First-principles data

As measured, LaNbO4 (C2/c) has an optical gap of 4.35 eV (from a fit that allows for excitons, at an unstated temperature, by diffuse reflectance, on a powder). LaNbO₄ (space group No. 115) (same cell size and shape as YNbO₄) was studied in DFT-PBEsol, where its computed VBM–CBM gap equals 1.1 eV.
In₃Al (space group No. 187) was studied in SCAN, where its average DOS within approximately ±0.2 eV of the Fermi level equals 0.445 states/eV per atom.
Hf₈Al₂C₃N₃ (space group No. 156) was studied in DFT-PBEsol (remark: doubtful: it includes the strain energy of another functional's geometry), where its ΔHf equals -1.3 eV per atom.
Ba₂TiSnO₆ (space group No. 225) was studied in DFT-PBEsol, where its ΔE vs. Pmm2 order equals -10.79 meV/atom.
As measured, Pt (Fm-3m) has a volume of 15.09 Å³/atom (diffraction). Pt was studied in WC, where its atomic volume equals 15 Å³/atom.
Within DFT-PBE, Sn₂Ge₃Si₃ (space group No. 156) is found to have a G_VRH of 36.67 GPa, a Hill-averaged Young's modulus of 90.99 GPa, a C11 of 107.2 GPa, a C12 of 38.55 GPa, a C13 of 24.50 GPa and a C33 of 138.0 GPa.
Within DFT (r2SCAN), Na₃Mn₂O₄ (space group No. 70) is found to have a maximum site-projected spin moment of 4.080 μ_B.
Within DFT-PBEsol, NbWVSi₆ (space group No. 42) is found to have a ΔHf of -0.5 eV per atom.
Experimentally, TaNO (C2/m) has a = 12.931, b = 3.874, c = 6.698 Å (powder X-ray diffraction, on the paper's own axes). γ-TaNO was studied in DFT-PBEsol, where its unit cell dimension a equals 13.03 angstrom, its b lattice parameter equals 3.851 angstrom, its unit cell dimension c equals 6.684 angstrom, its volumetric mass density equals 8.773 g/cm3, its ⟨dNN⟩ equals 1.939 angstrom and its conventional unit cell angle β equals 107.6 degrees.
As measured, In2O3 (R-3c) has a volume of 12.61 Å³/atom (diffraction). corundum-type In₂O₃ (space group No. 167) was studied in PW91, where its atomic volume equals 13 Å³/atom.
Within DFT (r2SCAN), a 2D form of SnPt₂S₂Te₃Se (uniaxial strain of +1.2% parallel to the shortest primitive vector) is found to have a unit cell dimension a of 6.676 angstrom, a b lattice parameter of 6.611 angstrom, a ⟨dNN⟩ of 2.533 angstrom, a thickness d from the bottommost to the topmost atom of 3.202 angstrom, a smallest first-neighbour distance of sulfur of 2.406 angstrom and a longest S bond length in the first coordination shell of 2.588 angstrom.
Experiment gives RbBr (Fm-3m) at ambient pressure a volume of 40.65 Å³/atom (diffraction). Within DFT (LDA), rock-salt RbBr (pressure: 1 GPa) is found to have an atomic volume of 35 Å³/atom.
Hf₂ZrTiO₈ (space group No. 25) was studied in optB88-vdW (remark: doubtful: the differences between the cells may be largely numerical noise or rounding), where its reciprocal of the direction-averaged inverse hole effective mass equals 1.202 mₑ.
Within DFT (r2SCAN), LiNbO3-type GaFeO₃ (space group No. 161) (remark: not the ground state) is found to have an atomic volume of 10 Å³/atom.
Within rSCAN, Hf₂ZrNbO₈ (space group No. 25) (remark: doubtful) is found to have an average DOS within approximately ±0.4 eV of the Fermi level of 0.256 states/eV per atom.
In the lab, CoPt (P4/mmm) shows a volume of 13.34 Å³/atom (diffraction). Within EAM (force field), CoPt (space group Pm-3m) is found to have an atomic volume of 12 Å³/atom.
Y-123 (YBa₂Cu₃O₇) (+2% strain along [100], no Poisson relaxation) was studied in DFT-PBEsol (remark: doubtful), where its average DOS within approximately ±0.4 eV of the Fermi level equals 0.347 states/eV per atom.
Ge₇Se₆Te (space group No. 12) was studied in LAK, where its atomic volume equals 26 Å³/atom.
Within DFT (LDA), GaAlPSb (space group No. 156) is found to have a unit cell dimension a of 4.049 angstrom, a unit cell dimension c of 6.700 angstrom, a volumetric mass density of 4.354 g/cm3 and a ⟨dNN⟩ of 2.422 angstrom.
Experimentally, GaSe (P63/mmc) has an electron mass of 0.5 m_e (hexagonal, in the basal plane). Within r²SCAN+D3(BJ), 2H β-GaSe (remark: doubtful) is found to have an average electron effective mass of 0.34 mₑ.
Within DFT (LDA), Pt₃Pd₄NiSi₈ (space group No. 6) (pressure: 3 GPa) is found to have a longest Ni bond length in the first coordination shell of 2.455 angstrom and a volume change of -1.514 %.
HfSiP₂I₂ (space group No. 6) (pressure: 0.5 GPa) was studied in r²SCAN+D3(BJ), where its unit cell dimension a equals 6.637 angstrom, its b lattice parameter equals 3.696 angstrom, its unit cell dimension c equals 7.053 angstrom, its volumetric mass density equals 5.026 g/cm3, its ⟨dNN⟩ equals 2.454 angstrom and its avg. NN distance at the Hf site (8 neighbors) equals 2.821 angstrom.
Within DFT-PBE, LiBiO₃ (space group No. 167) is found to have an average electron effective mass of 0.53 mₑ.
CsTiBr₃ (space group No. 194) (+3% uniaxial deformation along [1-100]) was studied in DFT-PBE, where its ⟨ε⊥⟩ equals -0.647 %.
RuBN₂ (space group No. 187) was studied in rVV10, where its volumetric mass density equals 4.744 g/cm3, its ⟨dNN⟩ equals 1.754 angstrom, its unit cell dimension a equals 3.037 angstrom, its unit cell dimension c equals 6.129 angstrom and its avg. NN distance at the Ru site (3 neighbors) equals 1.754 angstrom.
Within MACE-MPA-0 (machine-learned potential), La₂PbSnO₆ (space group No. 148) (+1.2% uniaxial deformation along [11-20]) is found to have an atomic volume of 17 Å³/atom.
2H-NbS₂ was studied in rVV10, where its average DOS within approximately ±0.2 eV of the Fermi level equals 0.961 states/eV per atom, its G_VRH equals 20.47 GPa, its Hill-averaged Young's modulus equals 54.22 GPa, its C11 equals 163.6 GPa, its C12 equals 63.42 GPa and its C13 equals 12.81 GPa.
Within AM05, NaAsSeTe (space group No. 156) is found to have an atomic volume of 34 Å³/atom.
When NbZn2 (P63/mmc) is measured, the volume is 15.02 Å³/atom (diffraction). NbZn₂ (space group No. 227) was studied in MACE-MPA-0 (machine-learned potential), where its atomic volume equals 15 Å³/atom.
Within DFT (r2SCAN), MgGeSi2N4 (space group I-4) (at 8 GPa) (remark: doubtful: the gap is so narrow that the bands may be crossed or inverted) is found to have a computed VBM–CBM gap of 0.1 eV.
rock-salt ZrC was studied in DFT (r2SCAN), where its average DOS within approximately ±0.2 eV of the Fermi level equals 0.132 states/eV per atom.
In4Te2SeS (space group Cm) (-2.25% biaxial strain in the (100) plane, other dimensions held) was studied in PET-OMat-S (machine-learned potential), where its strain energy equals 6.029 meV/atom and its mean in-plane normal stress in the tension-positive convention equals -1.445 GPa.